Compound & Space group & Case & Method & Remark & Result & measured \\
\hline
orthorhombic AgAlO$_2$ & - & uniaxial [001] strain of +1.5% & r2SCAN meta-GGA & - & theoretical smallest valence-to-conduction band gap at the same k-point 1.475 eV & - \\
monoclinic KAgZn$_3$S$_3$O & Cm & - & SOGGA & doubtful: it includes the strain energy of another functional's geometry & energy relative to the composition-weighted average of KAgZn$_3$O$_4$ and KAgZn$_3$S$_4$ in their Cm forms 35.14 meV per atom & - \\
monoclinic Sb$_2$Sc$_2$SeS$_3$Te$_2$ & Cm & - & HSE06+D3(BJ) & - & electron band mass 0.67 m_e & - \\
orthorhombic InPd$_2$Ga & Cmcm & - & r2SCAN+SOC & - & density of states N(E) averaged over approximately E$_F$ ± 0.2 eV 0.310 states/eV per atom & - \\
fluorite-type SrCl$_2$ & - & biaxially strained by -3% in the (001) plane & PET-MAD-S 1.6+D3(BJ) (machine-learned potential) & - & average κ$_L$ at room temperature 4.268 W/m·K; κ$_{ph}$(300 K) perpendicular to the c axis 4.314 W/m·K; c-axis lattice thermal conductivity at room temperature 4.178 W/m·K; lattice thermal conductivity (κ$_{xx}$ + κ$_{yy}$ + κ$_{zz}$)/3 at room temperature with one isotope per element 4.311 W/m·K & unstrained SrCl2 (Fm-3m): thermal conductivity 2.3 W/(m K) (300 K), thermal conductivity 2.2074 W/(m K) (ceramic, 299.01 K, hot pressed with 3 vol% TiO2, corrected for TiO2 and radiation, radial heat flow) \\
YSc2GaN4 & R3m & - & DFT (PBEsol) & without LO-TO splitting & top zone-centre optical mode 630 cm^-1 & - \\
tetragonal BeCdZn$_2$Te$_4$ & P$\bar{4}$m2 & - & DFT (PBEsol) & - & bulk modulus K 50 GPa & - \\
triclinic Os$_2$AlInO$_8$ & P$\bar{1}$ & - & MACE-MPA-0 (machine-learned potential) & - & bulk modulus K 187 GPa & - \\
monoclinic Ba$_2$LaNbO$_6$ & C2/m & - & EV93 & - & theoretical electronic band gap 3.37 eV & - \\
BaGaBO3F2 & P63/m & - & r2SCAN meta-GGA & - & E$_f$ -3.06 eV/atom & - \\
As4Se3 & R-3m & at 4.5 GPa & HSE06+D3(BJ) & - & volume per atom 19.7 Å³/atom & - \\
Ba2ZnH6 & P-3m1 & - & PBEsol+D3(BJ) & - & theoretical smallest valence-to-conduction band gap at the same k-point 1.474 eV & - \\
trigonal Pt$_5$S$_3$Se$_5$Te$_2$ & P3m1 & biaxially strained by -2% in the (0001) plane & r2SCAN-L & - & density of states N(E) averaged over approximately E$_F$ ± 0.4 eV 0.226 states/eV per atom & - \\
monoclinic Zr$_2$CoNi & P2$_1$/m & pressurized to 4 GPa & EAM (force field) & doubtful: it relaxed to a cell whose proportions differ from the given one's by over 8% & wavenumber of the lowest-lying optical phonon at the Brillouin zone centre (negative if imaginary) 47.08 cm^-1 & - \\
tetragonal Sr$_2$In$_2$O$_5$ & I$\bar{4}$2m & - & r2SCAN meta-GGA & - & m$_h$* (harmonic average over directions) 1.956 m_e & - \\
hexagonal NbAuAl & P6$_3$/mmc & - & DFT (PBEsol) & - & ρ(300 K) 54.9 uOhm cm & - \\
ilmenite-type ZnSnO3 & R-3 & - & DFT-LDA & - & volume per atom 11.1 Å³/atom & - \\
orthorhombic Ti$_3$TaIr$_2$ & Cmmm & - & PBEsol+DMFT & - & long-time d-shell moment in the paramagnet (maximum over sites) 0.087 μ_B; maximum instantaneous local moment of a d shell 1.586 μ_B; quasiparticle mass enhancement 1.083 & - \\
Ti2AlC & R-3m & -0.5% biaxial strain in the (11-20) plane & r2SCAN meta-GGA & - & c-axis length 20.56 angstrom; density ρ 4.050 g cm⁻³; average nearest-neighbor distance 2.291 angstrom; minimum first-shell coordination distance d$_{min}$ of C 2.095 angstrom; first-shell C bond distance (max.) 2.103 angstrom; lattice strain Δd/d$_0$ of the (11$\bar{2}$0) planes 0.192 % & unstrained Ti2AlC (211 MAX phase, P63/mmc): density 4.1 g/cm³ \\
GaAl3N4 & C2/m & -3% biaxial strain in the (001) plane & PET-OMat-S (machine-learned potential) & - & volume per atom 8.4 Å³/atom & - \\
AgCuHgGeTe4 & I-4 & - & PET-OMat-S (machine-learned potential) & - & E$_f$ -0.12 eV/atom & - \\
Ta3In & Pm-3n & at 6 GPa & HSE06 hybrid DFT & doubtful & wavenumber of the lowest-lying optical phonon at the Brillouin zone centre (negative if imaginary) -56.77 cm^-1 & - \\
trigonal SnSi$_2$Ge$_3$ & P3m1 & biaxially strained by -0.5% in the (0001) plane & MS0 & - & density of states N(E) averaged over approximately E$_F$ ± 0.2 eV 0.019 states/eV per atom; strain energy per atom 0.858 meV per atom; half-trace of the in-plane stress tensor (compression negative) -1.003 GPa & - \\
monoclinic MgAuGaSe$_3$ & Cm & - & PET-MAD-S 1.6 (machine-learned potential) & - & volume per atom 25.2 Å³/atom & - \\
AuIn2Sn2Sb & R-3m & - & optPBE-vdW & - & density of states N(E) averaged over approximately E$_F$ ± 0.2 eV 0.441 states/eV per atom & - \\
Rh2PdZn3 & P4/mmm & - & HSE06 hybrid DFT & - & volume per atom 13.6 Å³/atom & - \\
tetragonal AuCu & I4$_1$/amd & - & EAM (force field) & - & volume per atom 14.5 Å³/atom & AuCu (P4/mmm): volume 14.39 Å³/atom (diffraction) \\
BeCd3Te4 & Amm2 & - & r2SCAN meta-GGA & - & density ρ 5.584 g cm⁻³; average nearest-neighbor distance 2.653 angstrom; lattice parameter along the a axis 4.459 angstrom; unit-cell edge length b 8.964 angstrom; c-axis length 12.75 angstrom; Be-site bond length averaged over the 4 nearest neighbours 2.557 angstrom & - \\
tetragonal AgZnPO$_4$ & I$\bar{4}$ & - & DFT (PBEsol) & - & bulk modulus K 57 GPa & - \\
Mg2TaN3 & Cmc21 & - & PET-MAD-S 1.6 (machine-learned potential) & - & volume per atom 13.2 Å³/atom & - \\
orthorhombic CoAsTe & Pmn2$_1$ & - & DFT (PBEsol) & - & E$_f$ -0.31 eV/atom & - \\
WAu2Ag & P4/mmm & - & DFT (PBEsol) & - & volume per atom 16.4 Å³/atom & - \\